crystal & symmetry & case & theory & calculated bandgap energy [eV] & observed \\
\hline
Li$_2$WO$_4$(IV) & - & (100)-oriented surface, t$_{film}$ = 9.8 Å & sX-LDA & 4.91 & bulk Li2WO4 (R-3): optical gap = 3.5 eV (indirect allowed Tauc fit, UV-Vis Kubelka-Munk Tauc plot) \\
R-Nb$_2$O$_5$ & - & (010)-oriented surface, t$_{film}$ = 5.7 Å & HSE03 & 3.83 & bulk Nb2O5 (phase not stated): band gap = 3.49 eV \\
Nb3Au & P4/mmm & - & v2-sregTM & 0.00 & Nb3Au (A15, Pm-3n): band gap = 0 eV (a metal, no gap) \\
CoIn$_2$ & - & (101) surface slab, ~8 Å thick, outermost Co replaced by Fe & HSE06 hybrid DFT & 0.00 & - \\
Fe$_2$Co$_3$Ni$_4$ & C2/m, No. 12 & (100)-oriented surface, t$_{film}$ = 10.0 Å & PBEsol+DMFT & 0.00 & - \\
CdCl$_2$ & R-3m, No. 166 & ultrathin sheet, 1L & HSE06@PBE & 5.31 & bulk CdCl2 (R-3m): band gap = 6.4 eV (single crystal, near-normal-incidence reflectance) \\
LiMgInO$_3$ & Imm2, No. 44 & (010)-oriented surface, t$_{film}$ = 4.3 Å & MGGAC & 2.98 & - \\
LaRhAsO & P4/nmm & (100) surface, 4.1 Å film & HSE06 hybrid DFT & 0.00 & - \\
Co$_2$Pd$_2$Ni$_5$ & C2/m, No. 12 & (100)-oriented surface, t$_{film}$ = 15.4 Å & r2SCAN meta-GGA & 0.00 & - \\
PbTi$_2$O$_5$ & Pmmn, No. 59 & (100)-oriented surface, t$_{film}$ = 3.7 Å & GGA-PBEsol & 3.23 & - \\
LaAlO & P4/nmm, No. 129 & - & N12 & 0.00 & - \\
RhPtGe$_2$ & Pmn2$_1$, No. 31 & - & HSE03 & 0.00 & - \\
Bi$_2$Te$_2$Se & P2$_1$/m, No. 11 & (010)-oriented surface, t$_{film}$ = 8.7 Å & HISS & 1.25 & Bi2Te2Se (R-3m): band gap = 0.3 eV (n-type) \\
ordered Mg$_{0.2}$Cd$_{0.8}$Se & I-4, No. 82 & (100)-oriented surface, t$_{film}$ = 4.8 Å & HSE06 hybrid DFT & 2.42 & - \\
InAl3As2Sb2 & P3m1 & - & HSE06 hybrid DFT & 0.41 & - \\
Nb3C2 & R-3c & - & r2SCAN meta-GGA & 0.00 & - \\